Simulation summary

Crystal	Symmetry	System	experiment	Functional	Remark	Result
TiPtSi	Pnma	-	-	SevenNet-l3i5 (machine-learned potential)	-	mean atomic volume 15 Å³/atom
GeSi₂O₆	C2	(001)-plane biaxial strain: -4.5%, cell clamped out of plane	-	DFT (PBEsol)	doubtful	directionally averaged hole effective mass (harmonic mean) 2.464 m_0
ZnHgSSe	P3m1	at 1 GPa	-	r2SCAN meta-GGA	-	CBM effective mass 0.08 m_0
BAlAsSb	R3m	-	-	r2SCAN+D3(BJ)	-	CBM effective mass 0.33 m_0
BaScBO₃F₂	P6̄2c	-	-	PBEsol0	-	theoretical energy band gap 7.8 eV
PbSn₉	C2	-	-	PBE+D3(BJ)	-	mean atomic volume 28 Å³/atom
cadmium dichloride	R3̄m	-	-	LDA+SOC	doubtful	directionally averaged hole effective mass (harmonic mean) 1.243 m_0
YGa₂AlN₄	Pm	-	-	DFT-LDA	-	directionally averaged hole effective mass (harmonic mean) 1.730 m_0
Al3PAs2	Imm2	-	-	DFT (PBEsol)	doubtful	CBM effective mass 0.31 m_0
MnZnCo₄O₈	F4̄3m	-	-	PBE+U	-	lattice parameter a 8.210 Å
GeSi₅N₈	Pm	(001)-plane biaxial strain: -3%, cell clamped out of plane	-	GFN1-xTB (tight binding)	-	directionally averaged hole effective mass (harmonic mean) 1.879 m_0; E_strain 29.47 meV atom⁻¹; mean in-plane normal stress in the tension-positive convention -14.41 GPa
CdCu₃S₂Se₂	P3m1	at 8 GPa	-	DFT (PBE)	-	stiffness matrix element C33 160.6 GPa; stiffness matrix element C44 6.82 GPa
RuCoNiSi₆	P3m1	+6.75% [0001]/[11̄00] shear strain	-	MACE-MPA-0 (machine-learned potential)	-	E_strain 8.646 meV atom⁻¹; shearing stress (τ) 3.087 GPa
Sb₂Se₂Te	R3̄m	under biaxial strain of +2% in the (0001) plane	-	PBE+D3(BJ)	-	min. optical phonon freq. at Γ (imag. as negative) 57.43 cm^-1
RhCu₂Al₆	C2/m	+1% [100] uniaxial strain	-	DFT (PBE)	doubtful	D(E) averaged from about 0.2 eV below to about 0.2 eV above E_F 0.278 states/eV per atom
CrNb₃S₆	P6₃22	under biaxial strain of +0.5% in the (101̄0) plane	-	DFT (PBEsol)	-	mean atomic volume 17 Å³/atom
Sc₃SbSeTe₅	Cm	-	-	DFT (PBEsol)	-	directionally averaged hole effective mass (harmonic mean) 0.347 m_0
Pb₂TiSnO₆	Amm2	+2.25% [001]/[010] shear strain	-	MS2	-	theoretical minimum vertical band gap 2.160 eV
sodium manganese(III) oxide	P1̄	-	ordered moment = 2.92 μB (for Mn, neutron powder diffraction)	r2SCAN meta-GGA	-	largest local spin magnetic moment μ_spin 3.218 μ_B
Li₂GeTeO₆	R3	under biaxial strain of +2% in the (0001) plane	unstrained Li2GeTeO6 (R3): band gap = 4.65 eV (powder, diffuse reflectance)	HSEsol	-	theoretical minimum vertical band gap 2.988 eV
GdAsP₂	C2/m	-	-	PBE+U	-	mean atomic volume 20 Å³/atom
ScSbSeTe₂	-	2D form	-	DFT (PBEsol)	doubtful	EA 4.7 eV
NaYbSe₂	R3̄m	-	volume = 24.67 Å³/atom (298 K, diffraction)	PET-OMat-S (machine-learned potential)	-	mean atomic volume 25 Å³/atom
In3GaSe3S	P3m1	at 4 GPa	-	rVV10	-	mean atomic volume 26 Å³/atom